{"formula": "HfGeO4", "sg": "R-3m, No. 166", "xc": "r2SCAN", "atomic volume [Å^3/atom]": 10, "experimental value": "HfGeO4 (I41/a): volume 10.34 Å³/atom (diffraction)"}
{"formula": "TiCo2Pd", "sg": "P4mm, No. 99", "xc": "MACE-MPA-0 (machine-learned potential)", "atomic volume [Å^3/atom]": 13}
{"formula": "Zn2SnSiO6", "sg": "R3, No. 146", "case": "+1.2% biaxial strain in the (0001) plane", "xc": "rigid-ion Morse (force field)", "atomic volume [Å^3/atom]": 10}
{"formula": "Mo3ReS8", "sg": "Imm2", "xc": "rev-vdW-DF2", "atomic volume [Å^3/atom]": 18}
{"formula": "SiGa", "sg": "P6_3/mmc, No. 194", "xc": "PET-OMAD-S (machine-learned potential)", "atomic volume [Å^3/atom]": 18}
{"formula": "EuO", "sg": "Fm-3m, No. 225", "xc": "MACE-MPA-0 (machine-learned potential)", "atomic volume [Å^3/atom]": 16, "experimental value": "volume 17.01 Å³/atom (diffraction)"}
{"formula": "Nb2W2CN3", "sg": "Cmmm, No. 65", "xc": "PET-MAD-S 1.6 (machine-learned potential)", "atomic volume [Å^3/atom]": 11}
{"formula": "GdNi5", "sg": "P6/mmm, No. 191", "xc": "PBEsol", "atomic volume [Å^3/atom]": 13, "experimental value": "volume 13.76 Å³/atom (diffraction)"}